Calculated properties

RPBE predicts that zinc-blende lead(II) selenide has a computed min. direct gap of 1.325 eV. In experiments on PbSe (rocksalt, Fm-3m), the smallest direct gap is 0.29 eV (300 K).

DFT-PBEsol gives YSc4N5 (Immm) (+3% shear strain between [100] and [010]) an elastic strain energy of 5.132 meV atom⁻¹ and a shearing stress (τ) of 4.634 GPa.

DFT-PBEsol gives monoclinic Ge2GaSb3Te4Se4 (Cm, #8) a volume per atom of 28 Å³/atom.

MACE-MPA-0 (machine-learned potential) gives 2H-cuprous aluminate (remark: without LO-TO splitting) a top zone-centre optical mode of 757 cm⁻¹. Measurements on CuAlO2 (delafossite 3R, R-3m) find a highest zone-centre phonon of 773 cm⁻¹ (powder, 300 K, Raman spectroscopy).

DFT-HSE06 predicts that a 2D form of MnFeTe2 has a largest local spin magnetic moment μ_spin of 3.795 Bohr magnetons.

PET-OMat-S (machine-learned potential) predicts that antiperovskite Co3SnC (Pm-3m, #221) ((001) in-plane biaxial strain of -2.4%) has an elastic strain energy of 14.61 meV atom⁻¹ and a mean biaxial stress (tension positive) of -9.073 GPa.

DFT-PBE predicts that TiCo (R-3m) has a density of states N(E) averaged over approximately EF ± 0.2 eV of 1.072 states/eV per atom, an average band velocity magnitude at EF of 3.567 10⁵ m/s and an E − E(P-6m2) of -55.54 meV atom⁻¹.

DFT-PBE predicts that tetragonal Hf2Cd (I4/mmm, #139) has an a-axis lattice constant of 3.078 Å, a lattice constant c of 13.91 Å, a crystallographic density Dx of 11.83 g/cm^3 and an average nearest-neighbour interatomic distance of 3.063 Å. When it is measured, a = 3.27, c = 11.88 Å (MoSi2 type).

DFT-PBEsol gives tetragonal lead(II) bromide (P4_2/mnm, #136) ((001) in-plane biaxial strain of -1%) a strain along the (001) plane normal of 1.321 %.

DFT (LDA) predicts that cubic NaAg3Li4S4 (P-43m, #215) has a conduction-band effective mass of 0.19 m0.

DFT-r2SCAN gives hexagonal ordered InGa0.5Al0.5O3 (P-6m2, #187) ((0001) in-plane biaxial strain of -1.5%) (remark: doubtful) a directional harmonic mean hole mass ⟨1/mh*⟩⁻¹ of 2.132 m0.

DFT-PBE gives Hf4CN3 (R-3m) a density of states N(E) averaged over approximately EF ± 0.2 eV of 0.274 states/eV per atom.

DFT-PBE predicts that cubic TaCo2 (Fd-3m, #227) has a total magnetic moment per atom of 0.2 μB/atom.

DFT (LDA) predicts that ferric vanadate-II has a volume per atom of 11 Å³/atom. In the lab, it shows a volume of 11.86 Å³/atom (diffraction).

revPBE predicts that RuCo5 (P2/m) has a density of states N(E) averaged over approximately EF ± 0.2 eV of 1.346 states/eV per atom, a spin polarisation near the Fermi level of -46.90 % and a largest local spin magnetic moment μ_spin of 1.825 Bohr magnetons.

DFT-r2SCAN gives cubic NaLiSiH6 (F-43m, #216) (+1% [111] uniaxial strain) (remark: without LO-TO splitting) a top zone-centre optical mode of 1981 cm⁻¹.

HSE06@PBE gives K4ZnP2 (C2221) (+1.5% biaxial strain in the (001) plane) a computed min. direct gap of 1.752 eV.

PBE+U predicts that monoclinic Ag3Cr2NiO6 (C2/m, #12) has a largest local spin magnetic moment μ_spin of 2.930 Bohr magnetons.

DFT-PBE gives cubic K4SnS4 (P-43m, #215) an E_form of -1.0 eV/atom.

DFT-PBEsol predicts that B1-MoN (Fm-3m) has a density of states N(E) averaged over approximately EF ± 0.2 eV of 0.805 states/eV per atom, an average band velocity magnitude at EF of 6.338 10⁵ m/s and an E − E(P63mc) of 400.5 meV atom⁻¹.

PET-OMat-S (machine-learned potential) predicts that hcp gadolinium metal (P6_3/mmc, #194) has a lowest zone-center optical phonon frequency (negative if imaginary) of 63.04 cm⁻¹.

DFT-r2SCAN gives a 2D form of niobium disulphide (isotropic in-plane strain of -3%) a density of states N(E) averaged over approximately EF ± 0.2 eV of 0.568 states/eV per atom.

DFT-PBE gives cotunnite hafnia (P = 4.5 GPa) a static εr of 26. In experiments on HfO2 (phase not stated) at ambient pressure, the static permittivity is 21 (approximate value).

SevenNet-l3i5+D3(BJ) (machine-learned potential) gives ScYTa2O8 (C2) (remark: without LO-TO splitting) a top zone-centre optical mode of 801 cm⁻¹.